First-principles data

We ran LDA on silicon carbide (Imm2) (ε_biax = -1.5% in the (001) plane) and found that its volume is 11 Å³ per atom. As measured, unstrained SiC (R3m) has a volume of 10.33 Å³/atom (diffraction).
We ran LDA on C2INO (P-1) and found that its lowest optical phonon at the zone centre (negative if imaginary) is 29.94 cm⁻¹.
When NbPt (Amm2) (-0.5% uniaxial strain along [001]) is calculated with r2SCAN, the volume is 17 Å³ per atom.
We ran HSE12s on calcium oxide (Pm-3m) (remark: doubtful: it includes the strain energy of another functional's geometry) and found that its energy relative to the rocksalt structure is 502.1 meV/atom.
We ran r2SCAN on YScC (P2/m) and found that its lattice constant a is 5.987 Å, its lattice constant b is 3.492 Å, its lattice constant c is 6.105 Å, its density is 3.946 g/cm³, its mean distance to the nearest neighbour is 2.347 Å and its β of the conventional cell is 105.9 °.
When Ca3Nb2O8 (R-3m) is calculated with MACE-MPA-0 (machine-learned potential) (remark: doubtful: the cell is unstable against strain in DFT), the elastic constant C11 is 114.5 GPa, the elastic constant C12 is 65.60 GPa, the elastic constant C13 is 70.42 GPa, the elastic constant C33 is 228.9 GPa and the elastic constant C44 is -90.03 GPa.
When Ba2BiInS5 (Cmc21) is calculated with r2SCAN, the lattice constant a is 4.188 Å, the lattice constant b is 18.48 Å, the lattice constant c is 12.91 Å, the density is 5.044 g/cm³, the mean distance to the nearest neighbour is 2.693 Å and the mean distance from Ba to its 8 nearest neighbours is 3.303 Å. In experiments on Ba2BiInS5 (Cmc21), a = 4.253, b = 18.252, c = 12.685 Å (293 K, diffraction, on the paper's own axes) and the density is 5.118 g/cm³ (single crystal, 293 K, X-ray density, single-crystal X-ray diffraction).
When VInSbF6 (P3) (+2% equibiaxial strain in (0001), other strain components zero) is calculated with HSE12s, the calculated band gap is 3.1 eV.